DFT results

SnF4 in C2/c, no. 15, pressure: 3 GPa
functional: HSE06+D3
volume: 11.1 A^3/atom
measured: SnF4 (I4/mmm) at ambient pressure: volume = 13.01 Å³/atom (diffraction)

InAl4N2P3 in R3m
functional: r2SCAN meta-GGA
volume: 17.2 A^3/atom

CaAl2 in R-3m, no. 166
functional: LAK
volume: 24.3 A^3/atom
measured: CaAl2 (Fd-3m): volume = 21.49 Å³/atom (diffraction)

Mg2AlSbN4 in Pmn21, no. 31, uniaxially strained by +0.75% along [001]
functional: HSE06 hybrid DFT
volume: 12.5 A^3/atom

Zr4Co3As6P2 in P-4m2, no. 115
functional: DFT (PBE)
volume: 16.8 A^3/atom

Mn3Ga in Pmm2, no. 25
functional: HSE12s
volume: 18.2 A^3/atom

TaCo4Al5 in P4/mmm, no. 123, +1% isotropic strain within the (001) plane
functional: MACE-MPA-0 (machine-learned potential)
volume: 12.7 A^3/atom

MoSi2-type Zr2Pd
functional: MACE-MPA-0 (machine-learned potential)
volume: 20.0 A^3/atom
measured: volume = 19.87 Å³/atom (diffraction)

TiVO3 in Pm-3m, no. 221
functional: PET-OMat-S (machine-learned potential)
remark: not the ground state
volume: 11.5 A^3/atom

MgHg2STe2 in P3m1, no. 156
functional: vdW-DF-cx
volume: 31.3 A^3/atom

Ti4MoWNi2 in P4/mmm
functional: r2SCAN meta-GGA
volume: 14.6 A^3/atom

tetragonal LaPt2Ge2
functional: DFT (PBEsol)
volume: 19.0 A^3/atom

Ag3Mn3VS8 in R-3m, no. 166, -0.75% isotropic strain within the (0001) plane
functional: HISS
volume: 18.9 A^3/atom

Ca3SiO in Pnma, no. 62
functional: r2SCAN meta-GGA
volume: 20.9 A^3/atom
measured: volume = 20.98 Å³/atom (diffraction)

wurtzite-stannite Cu2ZnSiSe4, pressure: 2 GPa
functional: r2SCAN meta-GGA
volume: 20.6 A^3/atom

Ga7N3As4 in R3m, no. 160, pressure: 8 GPa
functional: r2SCAN meta-GGA
volume: 16.3 A^3/atom

InAlO3 in P63/mmc, no. 194
functional: DFT (PBEsol)
volume: 10.9 A^3/atom

Pb3CdTe4 in R-3m, no. 166
functional: r2SCAN meta-GGA
volume: 33.1 A^3/atom

Ti2MoGe2Si4 in C222, no. 21
functional: r2SCAN meta-GGA
volume: 14.3 A^3/atom

C4H7BrINS2 in Cc, no. 9
functional: PET-MAD-S 1.6+D3(BJ) (machine-learned potential)
volume: 13.9 A^3/atom
measured: volume = 14.56 Å³/atom (293 K, diffraction)

Ru4FeAl3 in P4/mmm, no. 123
functional: r2SCAN meta-GGA
volume: 13.1 A^3/atom

wurtzite GaAs in P63mc, no. 186, +1.5% isotropic strain within the (11-20) plane
functional: PET-OMAD-S (machine-learned potential)
volume: 23.2 A^3/atom
measured: unstrained GaAs (F-43m): volume = 22.59 Å³/atom (diffraction)

Nb2Pd in Fmmm, no. 69
functional: HSE06 hybrid DFT
volume: 16.6 A^3/atom

ScTa6Nb2 in P-3m1, -1% uniaxial strain along [11-20]
functional: r2SCAN meta-GGA
volume: 18.5 A^3/atom